{"formula": "LuZnGaO4", "sg": "R3m", "xc": "AMSET without the carriers' screening of phonons (r2SCAN's bands fitted to HSE06's, with spin-orbit coupling)", "mobility of holes at 600 K by AMSET [cm²/(V s)]": 1, "peak power factor with holes at 600 K by AMSET [μW/(cm K²)]": 7.2, "Seebeck coefficient with 10¹⁹ holes per cm³ at 600 K by AMSET [μV/K]": 626, "peak figure of merit with holes at 600 K for an assumed lattice": 0.40, "mobility of holes at 600 K by AMSET along the second-best axis [cm²/(V s)]": 1, "rate at which polar phonons scatter holes in the pure crystal at 600 K [per ps]": 577.1}
{"formula": "Tb4Se5", "sg": "I4/m", "xc": "r2SCAN", "volume [Å³/atom]": 26}
{"formula": "Ca3Zn8Al3", "sg": "Immm", "xc": "r2SCAN", "volume [Å³/atom]": 18}
{"formula": "TaSbO4", "sg": "P-1", "xc": "Boltzmann equation in r2SCAN", "share of the lattice thermal conductivity that is tunnelling between modes at 300 K by the Boltzmann equation in r2SCAN [%]": 30.81, "ratio of the best direction's lattice thermal conductivity to the worst's at 300 K by the Boltzmann equation in r2SCAN": 1.27, "lattice thermal conductivity in its worst direction at 300 K by the Boltzmann equation in r2SCAN [W/(m K)]": 1.78, "mean width of the phonons, as a share of their frequency, at 300 K by the Boltzmann equation in r2SCAN [%]": 4.67, "mean lattice thermal conductivity in r2SCAN at 300 K [W/(m K)]": 2.04}
{"formula": "SbTe5", "sg": "P2/m", "xc": "r2SCAN", "spin polarisation of the current, negative for the minority spin [%]": 0.00, "lowest plasma frequency of any direction [eV]": 2.16, "highest plasma frequency of any direction [eV]": 8.20, "resistivity times mean free path [10⁻¹⁶ Ω m²]": 13.7, "resistivity times mean free path, along the best axis [10⁻¹⁶ Ω m²]": 8.9, "resistivity times mean free path, along the worst axis [10⁻¹⁶ Ω m²]": 105.9}
{"formula": "Mn3(SeO3)4", "sg": "P2_1/c", "case": "temperature: 300", "xc": "Boltzmann equation in r2SCAN+U", "mean width of the phonons, as a share of their frequency, at 300 K by the Boltzmann equation in r2SCAN+U [%]": 2.80, "share of the lattice thermal conductivity that is tunnelling between modes at 300 K by the Boltzmann equation in r2SCAN+U [%]": 20.00}
{"formula": "La3Bi2Te", "sg": "Immm", "xc": "PBEsol", "phonon-limited resistivity at 300 K along the best direction [μΩ cm]": 25.58, "ratio of the highest to the lowest resistivity by direction": 1.05, "phonon-limited resistivity at 77 K by Ziman's formula [μΩ cm]": 5.24, "rise of the phonon-limited resistivity with temperature at 300 K [% per K]": 0.346, "Drude lifetime of the electrons at 300 K [fs]": 17.6, "plasma energy in PBEsol [eV]": 3.25}
{"formula": "Ba(ClO4)2", "sg": "Fddd", "xc": "r2SCAN+rVV10", "volume [Å³/atom]": 14, "experiment": "volume 13.84 Å³/atom (298 K, diffraction)"}